2H-NbS2 in No. 194, at 4 GPa / GFN1-xTB (tight binding) (remark: without LO-TO splitting) / ω_max(Γ) 373 cm^-1 [experiment: NbS2 (3-layer polytype, R3m) at ambient pressure: highest zone-centre phonon 450 cm⁻¹ (Raman spectroscopy)]
KYS2 in No. 166 / DFT-PBE (remark: without LO-TO splitting) / ω_max(Γ) 264 cm^-1
ZrSe2, sheet, +2.4% uniaxial strain along a shortest lattice vector / DFT-PBEsol (remark: without LO-TO splitting) / ω_max(Γ) 252 cm^-1
Ga2CS in No. 156 / DFT-PBE (remark: without LO-TO splitting) / ω_max(Γ) 618 cm^-1
delafossite AgAlO2 in No. 166 / DFT-PBE (remark: without LO-TO splitting) / ω_max(Γ) 675 cm^-1 [experiment: highest zone-centre phonon 711 cm⁻¹ (3-layer polytype, powder, Raman)]
InAuSe in P4/mmm / SevenNet-l3i5 (machine-learned potential) (remark: without LO-TO splitting) / ω_max(Γ) 119 cm^-1
SnPN3 in No. 38 / PBE+D3(BJ) (remark: without LO-TO splitting) / ω_max(Γ) 1067 cm^-1
ordered AlSe0.5S0.5 in No. 31 / SevenNet-0 (machine-learned potential) (remark: doubtful: it relaxed to a cell whose proportions differ from the given one's by over 8%; without LO-TO splitting) / ω_max(Γ) 411 cm^-1
In2AlSbAs2 in No. 44, on the lattice of In2GaSbAs2 / PET-OMat-S (machine-learned potential) (remark: without LO-TO splitting) / ω_max(Γ) 321 cm^-1
gray Se, +1% biaxial strain in the (0001) plane / DFT (LDA) (remark: doubtful: it relaxed to a cell whose proportions differ from the given one's by over 8%; without LO-TO splitting) / ω_max(Γ) 200 cm^-1 [experiment: unstrained Se (trigonal selenium, P3121): highest zone-centre phonon 237 cm⁻¹ (single crystal, A1, Raman)]
normal spinel Mg2TiO4 / DFT-PBEsol (remark: without LO-TO splitting) / ω_max(Γ) 766 cm^-1 [experiment: Mg2TiO4 (alloy, Fd-3m): highest zone-centre phonon 728 cm⁻¹ (Raman spectroscopy)]
CrPtSe2 in No. 164 / MACE-MPA-0 (machine-learned potential) (remark: without LO-TO splitting) / ω_max(Γ) 176 cm^-1
Zn4TeSe2S in No. 111 / DFT-PBEsol (remark: without LO-TO splitting) / ω_max(Γ) 277 cm^-1
CoAg in No. 194 / DFT-PBEsol (remark: without LO-TO splitting) / ω_max(Γ) 233 cm^-1
AgCuBr2 in No. 156 / DFT (LDA) (remark: without LO-TO splitting) / ω_max(Γ) 189 cm^-1
B2 RuAl in Pm-3m / DFT-PBEsol (remark: without LO-TO splitting) / ω_max(Γ) 323 cm^-1
L12 Cu3Ag, +2% biaxial strain in the (001) plane, other dimensions held / AM05 (remark: without LO-TO splitting) / ω_max(Γ) 233 cm^-1
HgZnSeTe in R3m, -1% uniaxial strain along [0001] / DFT-PBE (remark: without LO-TO splitting) / ω_max(Γ) 197 cm^-1
KNaH2S2 in No. 6 / PET-OMat-S (machine-learned potential) (remark: without LO-TO splitting) / ω_max(Γ) 2577 cm^-1
La2FeAlO6 in No. 123 / MACE-MPA-0 (machine-learned potential) (remark: without LO-TO splitting) / ω_max(Γ) 567 cm^-1
CuPt-ordered Ga0.5Al0.5As / PET-MAD-S 1.6+D3(BJ) (machine-learned potential) (remark: without LO-TO splitting) / ω_max(Γ) 369 cm^-1
Hf2SSe3 in P3m1, -0.5% biaxial strain in the (0001) plane / PBE+D3(BJ) (remark: without LO-TO splitting) / ω_max(Γ) 304 cm^-1
InGaS2 in P-3m1, +0.75% biaxial strain in the (0001) plane / PBE+D3(BJ) (remark: without LO-TO splitting) / ω_max(Γ) 318 cm^-1
2H-CuInO2 in P63/mmc / DFT-PBE (remark: without LO-TO splitting) / ω_max(Γ) 678 cm^-1 [experiment: CuInO2 (3-layer polytype, R-3m): highest zone-centre phonon 678 cm⁻¹ (powder, Raman)]